Simulation summary

[HSE06] orthorhombic Ca2MnO4 in Pbam: largest spin moment on one atom = 2.828 μB [lab value: Ca2MnO4 (K2NiF4 type): ordered moment = 2 μB (for Mn, neutron diffraction)]
[optPBE-vdW] VSiO3 in C2/c (remark: not the ground state): largest spin moment on one atom = 2.669 μB
[r2SCAN+rVV10] V4Fe5Al in P4/mmm, (101) surface, 11.1 Å film (remark: doubtful): largest spin moment on one atom = 2.960 μB
[PBEsol+SOC] tetragonal ScGe2TaO8 in I-4m2, neutral point defect H_i, 24-atom cell (remark: doubtful: differences from other cells or methods may come from unequal k-meshes, smearings or other settings): largest spin moment on one atom = 0.535 μB
[r2SCAN] orthorhombic RbNpCuS3 in Cmcm: largest spin moment on one atom = 3.168 μB
[PBEsol] Mn2Cr3GaS8 in R-3m: largest spin moment on one atom = 3.875 μB
[r2SCAN+rVV10] LiNbO3-type NiTiO3 (remark: not the ground state): largest spin moment on one atom = 1.652 μB [lab value: NiTiO3 (R-3): ordered moment = 2.25 μB (powder, for Ni, neutron diffraction)]
[PBEsol] zinc-blende TiC, neutral point defect Cu_i, 54-atom cell (remark: doubtful): largest spin moment on one atom = 0.000 μB
[PBEsol] Co2Ni, (001)-oriented film, about 10 Å thick ({100} on the underlying cubic axes), with Ru for the outermost Co: largest spin moment on one atom = 1.749 μB
[HSE06] SrRhF6 in R-3m, (11-20) surface, 3.6 Å film: largest spin moment on one atom = 0.687 μB
[HSE06] tetragonal K2NiO2 in I4/mmm, (110) surface plane, 11.1 Å film: largest spin moment on one atom = 1.475 μB
[PBEsol+SOC] triclinic Li6CuB4O10 in P1: largest spin moment on one atom = 0.585 μB, largest orbital moment on one atom, in size = 0.030 μB
[PBEsol+U] rhombohedral SrNi2TeO6 in R3: largest spin moment on one atom = 1.761 μB
[PBEsol+SOC] wolframite NiWO4 (remark: not the ground state): largest spin moment on one atom = 1.527 μB, largest orbital moment on one atom, in size = 0.158 μB [lab value: ordered moment = 2.25 μB (single crystal, for Ni, single-crystal neutron diffraction)]
[HSE06] monoclinic TiTa2Te4 in C2/m: largest spin moment on one atom = 1.257 μB
[PBEsol] orthorhombic Cu2MnZrS4 in Fmm2: largest spin moment on one atom = 3.900 μB